| formula | space group | case | method | result | experiment |
|---|---|---|---|---|---|
| MnReIr8 | P4/m | spins parallel | AM05 | largest on-site spin moment 2.368 μB | - |
| delta-VPO₅ | - | +2% uniaxial strain along [001] | GGA-PBEsol | cell volume per atom 13 Å³/atom | unstrained VPO5 (Pnma): volume 11.87 Å³/atom (diffraction) |